β-TiCu<sub>4</sub>, (100) surface, 8.9 Å film; HISS; calculated band gap: 0.00 eV
cubic Laves phase TiCo<sub>2</sub>, Pt incorporated on the Co sublattice, 1 in 16; r2SCAN+rVV10; density of states within about 0.4 eV of the Fermi level: 1.316 states/eV per atom
triclinic LiInI<sub>4</sub>O<sub>12</sub> (space group P-1); optB88-vdW; calculated band gap: 3.26 eV [experimental value: band gap 4.27 eV (optical diffuse reflectance)]
tetragonal TaPd (space group P4/nmm), (100) surface, 8.2 Å film; DFT-r2SCAN; mean distance to the nearest neighbour: 2.669 Å; distance between the film's outermost nuclei: 6.537 Å; shortest distance between two atoms: 2.636 Å